Calculated properties

| formula | space group | system | functional | remark | result | observed |
|---|---|---|---|---|---|---|
| β-elemental tin | - | - | PET-MAD-S 1.6 (machine-learned potential) | without LO-TO splitting | maximum zone-center phonon frequency (no LO-TO splitting) 116 cm-1 | highest zone-centre phonon = 125.1 cm⁻¹ (beta-Sn, body-centred tetragonal, 300 K, Raman scattering) |
| Ag3Sb | Pmm2 | - | DFT-r2SCAN | - | volume 19.7 Å3/atom | volume = 18.93 Å³/atom (diffraction) |
| C2HfSn | Cm | under +1.5% shear between [010] and [001] | DFT-PBE | - | E_strain 0.787 meV atom⁻¹; σ_shear 1.033 GPa | - |
| Fe | Im-3m | started as Fmmm | RPBE | - | net magnetization 2.30 μ_B/atom | saturation moment per atom = 2.218 μB (0 K) |